Q: What does DFT-LDA give for the (10-11) surface of BaCd2Sb2 (P-3m1) (3.7 Å film)?
A: The E_vac − E_CBM is 3.2 eV.

Task: estimate the DFT (PBEsol) result for the Zr₂AlN MAX phase (101̄0) surface (5.6 Å slab).
Answer: N(E) within ~0.2 eV of E_F 0.756 states/eV per atom

Q: What does PBE+D3(BJ) give for the orthorhombic BaCl₂ (0 1 0) surface (9.3 Å slab)?
A: The VBM depth below vacuum is 6.7 eV.

Task: estimate the r2SCAN meta-GGA result for the tetragonal LaRhGe₃ (1 0 0) surface (No. 107) (8.8 Å slab).
Answer: N(E) within ~0.2 eV of E_F 0.456 states/eV per atom

Task: estimate the r2SCAN+rVV10 result for a neutral O vacancy in montroydite (HgO) (Pnma) (32-atom cell, Hg-rich).
Answer: formation energy E_f 0.5 eV

Q: What does DFT-LDA give for a neutral Mg-site vacancy (V_Mg) in β-MgCl₂ (+1% biaxial (0001) strain, 72-atom supercell, Mg-rich conditions) (remark: doubtful: it includes the strain energy of another functional's geometry)?
A: The formation energy E_f is 8.2 eV.

Task: estimate the DFT (PBE) result for C15 LuFe₂ (No. 227).
Answer: N(E) within ~0.4 eV of E_F 0.928 states/eV per atom, DOS spin polarization near E_F -9.52 % and maximum local spin moment 1.823 Bohr magnetons
In experiments on LuFe2 (Fd-3m), the ordered moment is 1.7 μB (C15 cubic Laves, for Fe, neutron diffraction).

Q: What does r2SCAN meta-GGA give for monoclinic Ta₂Mo₂C₃ (No. 8)?
A: The cell volume per atom is 12 A^3/atom.